{"compound": "Y2VIr3", "space_group": "R-3m", "method": "PBEsol with spin–orbit coupling", "ρ(300 K) [micro-ohm cm]": 24.0}
{"compound": "Y2AlSi2", "space_group": "Immm, #71", "method": "DFT-r2SCAN", "ρ(300 K) [micro-ohm cm]": 26.0}
{"compound": "BaGe", "space_group": "Cmcm, #63", "method": "DFT-r2SCAN", "ρ(300 K) [micro-ohm cm]": 66.0}
{"compound": "Cu2Sb-type MnAlGe", "space_group": "P4/nmm", "method": "DFT-PBEsol", "ρ(300 K) [micro-ohm cm]": 43.0, "experiment": "resistivity = 148 μΩ cm (in the basal plane, 300 K, four-probe)"}
{"compound": "LaAg2Zn3", "space_group": "P6/mmm", "method": "DFT-r2SCAN", "ρ(300 K) [micro-ohm cm]": 25.0}
{"compound": "La2Rh2In", "space_group": "P4/mbm, #127", "method": "DFT-r2SCAN", "ρ(300 K) [micro-ohm cm]": 130.0}
{"compound": "Sc2VCo3", "space_group": "R-3m, #166", "method": "DFT-r2SCAN", "ρ(300 K) [micro-ohm cm]": 17.0}
{"compound": "ZrSi2-type HfSi2", "method": "DFT-r2SCAN", "ρ(300 K) [micro-ohm cm]": 17.0, "experiment": "resistivity = 45 μΩ cm (single crystal, high-purity bulk)"}
{"compound": "Hf2RhAu3", "space_group": "P4mm, #99", "method": "DFT-r2SCAN", "ρ(300 K) [micro-ohm cm]": 47.0}
{"compound": "dhcp Co", "space_group": "P63/mmc, #194", "method": "DFT-PBEsol", "ρ(300 K) [micro-ohm cm]": 2.6, "experiment": "Co (hcp, P63/mmc): resistivity = 5.8 μΩ cm (293 K)"}
{"compound": "Ca2Cu6P5", "space_group": "I4/mmm, #139", "method": "DFT-r2SCAN", "ρ(300 K) [micro-ohm cm]": 39.0, "experiment": "resistivity = 9 μΩ cm (roughly, at room temperature, by a four-probe method, on a polycrystal)"}
{"compound": "NiAs-type PtBi", "space_group": "P63/mmc, #194", "method": "PBEsol with spin–orbit coupling", "ρ(300 K) [micro-ohm cm]": 15.0}
{"compound": "NiCu", "space_group": "R-3m, #166", "method": "DFT-PBEsol", "ρ(300 K) [micro-ohm cm]": 11.0}
{"compound": "Pd2HfIn", "space_group": "Fm-3m", "method": "DFT-r2SCAN", "ρ(300 K) [micro-ohm cm]": 56.0}
{"compound": "Sc2Zn5Al", "space_group": "Amm2", "method": "DFT-r2SCAN", "ρ(300 K) [micro-ohm cm]": 22.0}
{"compound": "Mg2Si", "space_group": "Pnma", "method": "DFT-r2SCAN", "ρ(300 K) [micro-ohm cm]": 59.0}
{"compound": "Mg2PtSi", "space_group": "P63/mmc, #194", "method": "DFT-r2SCAN", "ρ(300 K) [micro-ohm cm]": 13.0}
{"compound": "sudburyite (PdSb)", "method": "DFT-r2SCAN", "ρ(300 K) [micro-ohm cm]": 15.0}
{"compound": "YMg2ZrAu4", "space_group": "P4/mmm, #123", "method": "DFT-r2SCAN", "ρ(300 K) [micro-ohm cm]": 25.0}
{"compound": "Zr5SiSb3", "space_group": "P63/mcm, #193", "method": "PBEsol with spin–orbit coupling", "ρ(300 K) [micro-ohm cm]": 57.0}
{"compound": "ScNi2In", "space_group": "Fm-3m", "method": "DFT-r2SCAN", "ρ(300 K) [micro-ohm cm]": 14.0}
{"compound": "Sm2Pd2Pb", "space_group": "P4/mbm, #127", "method": "DFT-r2SCAN", "ρ(300 K) [micro-ohm cm]": 33.0}
{"compound": "L12 NbZn3", "method": "DFT-r2SCAN", "ρ(300 K) [micro-ohm cm]": 12.0}
{"compound": "Li2AgSn2", "space_group": "I41/amd, #141", "method": "DFT-r2SCAN", "ρ(300 K) [micro-ohm cm]": 16.0}